formula, space group, system, method, remark, result, lab value
La2Rh3Ag, R-3m, -, vdW-DF3-opt1, -, density of states within about 0.2 eV of the Fermi level 0.627 states/eV per atom, -
Sb2SSeTe, C2/m, -, rev-vdW-DF2, -, lowest optical phonon at the zone centre (negative if imaginary) 46.37 cm⁻¹, -
C6H2B2Cl2Se4, P-1, -3% (001) biaxial strain, HSE06+D3(BJ), -, calculated band gap 3.8 eV, -
MgSc2Te4, R-3m, -, PET-MAD-S 1.6+D3(BJ) (machine-learned potential), -, volume 29 Å³ per atom, -
Mn2AgAl3, P4/mmm, -, DFT-PBEsol, -, elastic constant C13 112.3 GPa; elastic constant C33 127.8 GPa; elastic constant C44 76.05 GPa; largest spin moment on one atom 2.084 μB; magnetocrystalline anisotropy (positive for an easy axis) 0.098 meV/atom; magnetocrystalline anisotropy per volume (positive for an easy axis) 1.139 MJ/m³, -
Hf8Co, I4/mmm, -, DFT-r2SCAN, -, calculated band gap 0.0 eV, -
Pd2AuAl, P4/mmm, -, PET-OMAD-S (machine-learned potential), -, bulk modulus 168 GPa, -
Sb2O3, P63mc, at 8 GPa, PET-OMat-S (machine-learned potential), -, volume 13 Å³ per atom, Sb2O3 (Fd-3m) at ambient pressure: volume = 17.10 Å³/atom (diffraction)
ScCu2GeP, I4mm, -, HSEsol, -, calculated band gap 0.0 eV, -
Y5Sn3N8, R-3m, -, MS1, doubtful: it includes the strain energy of another functional's geometry, energy of formation -0.8 eV per atom, -
CrWF6, R-3, -, DFT-r2SCAN, doubtful, energy of formation -2.6 eV per atom, -
Sr2CaCoS6, P21/c, -, DFT-r2SCAN, -, shear modulus (Hill average) 25.47 GPa; Young's modulus (Hill average) 66.37 GPa; largest spin moment on one atom 1.095 μB; Poisson's ratio (Hill average) 0.303; longitudinal speed of sound in a polycrystal 5.074 km/s; transverse speed of sound in a polycrystal 2.699 km/s, -
TiMn2B4, Immm, -, PET-OMat-S (machine-learned potential), without LO-TO splitting, top optical phonon 817 cm⁻¹, -
CH3Cl, Cmc21, -, optB88-vdW, -, calculated smallest direct gap 5.434 eV, -
TiNiCl6, P-31m, -, vdW-DF-cx, -, volume 22 Å³ per atom, -
TiIr2, Pnma, -, HSEsol, -, calculated band gap 0.0 eV, -
MgCd4Te5, R3m, -, DFT-r2SCAN, -, density 5.283 g/cm³; mean distance to the nearest neighbour 2.826 Å; lattice constant a 4.627 Å; lattice constant c 56.56 Å; mean distance from the Mg site to its 4 nearest neighbours 2.805 Å, -
Na2Al2As3, P21/c, -2.4% (010) biaxial strain, PBEsol+D3(BJ), -, calculated smallest direct gap 1.256 eV, -
CdGa2S2Se2, P1, -, PET-OMat-S (machine-learned potential), -, energy of formation -0.7 eV per atom, -
MoPtTi, Cmmm, -, DFT-PBEsol, -, elastic Debye temperature 316.4 K, -
La2Ni2O5, C2/c, at 6 GPa, DFT-r2SCAN, -, longest distance from La to its first shell of neighbours 2.860 Å; change in volume -4.039 %, -
TaCo2, C2/m, -, optB86b-vdW, -, density of states within about 0.2 eV of the Fermi level 0.854 states/eV per atom; spin polarisation near the Fermi level -10.47 %; largest spin moment on one atom 0.182 μB, -
LaAlP2O6, R-3m, at 15 GPa, LC-ωPBE, -, calculated smallest direct gap 9.826 eV, -
Hf3V3GeSi2, P-62m, -, PET-OMat-S (machine-learned potential), -, energy of formation -0.6 eV per atom, -